DFT results

Q: What does r2SCAN+rVV10 give for a (100) slab of Ba$_2$BiF$_2$ (#139)?
A: The surface energy is 0.60 J/m2.

Q: What does HSE give for Lu4HfGe2O12 (C2/m)?
A: The theoretical least direct gap is 5.99 eV, the theoretical band gap with spin-orbit coupling is 5.95 eV, the density is 9.06 g/cm³ and the energy above competing phases is 7 meV/atom.

Experimentally, SnTa2O6 (Cc) has a volume of 12.85 Å³/atom (diffraction).
Q: What does r²SCAN give for SnTa2O6 (Pc)?
A: The volume is 13.4 Å³/atom.

Q: What does r²SCAN give for Zr$_2$BeSiTe (#187)?
A: The shear modulus is 91 GPa and the Young's modulus is 218 GPa.